Computed values

Calculations on the neutral point defect Vac(Nb) (site 2 of 2) in Nb₂WVS₈ (Pmm2) (24-atom cell, μi = μi(pure element)) with r2SCAN+D3(BJ) (remark: doubtful: the cells may be in different spin or electronic states, so their differences needn't come from the stated change) yield a formation energy E_f of 5.17 eV.

With DFT-PBEsol, we obtain for a (0001)-oriented cobalt surface (P6/mmm) (film thickness 8.0 Å) a work function Φ of 4.28 eV. Experimentally, Co (hcp, P63/mmc) has a work function of 5.1 eV ((0001) face, 300 K, photoemission).

Calculations on CoNiAs (P-62m) with DFT-HSE06 yield an electronic DOS in a window of about ±0.2 eV centered on the Fermi energy of 0.299 states/eV per atom.

Calculations on a neutral P-on-In antisite (site 3 of 3) in In3Ga4P5As2 (Cm) (42-atom cell) with DFT-HSE06 yield a calculated energy of the lowest unoccupied state relative to the highest occupied state of 0.555 eV, a total spin magnetic moment of the cell of 0.000 μ_B and a highest spin magnetic moment among all atomic sites of 0.000 μ_B.

With r2SCAN+D3(BJ)-ATM, we obtain for a 2D sheet of In₂Ga₂Se₃Te (Pm) (2-layer-thick film) (remark: doubtful) a CBM depth below vacuum of 4.41 eV.

Calculations on the (11-20) surface of IrRh2Pt (R-3m) (4.1 Å film) with DFT-HSE06 yield a calculated band-gap energy of 0.00 eV.

Calculations on WSSe (Pmma) with rVV10 yield a formation energy from the elements of -0.68 eV atom⁻¹.

With DFT-PBEsol, we obtain for Fe3PdNi6 (P21/m) an electronic DOS in a window of about ±0.4 eV centered on the Fermi energy of 0.940 states/eV per atom, a spin polarisation near the Fermi level of -53.24 %, an arithmetic mean of the Voigt and Reuss shear moduli of 83.77 GPa, an aggregate Young's modulus Y (VRH) of 222.3 GPa, a highest spin magnetic moment among all atomic sites of 2.745 μ_B and a νH of 0.327.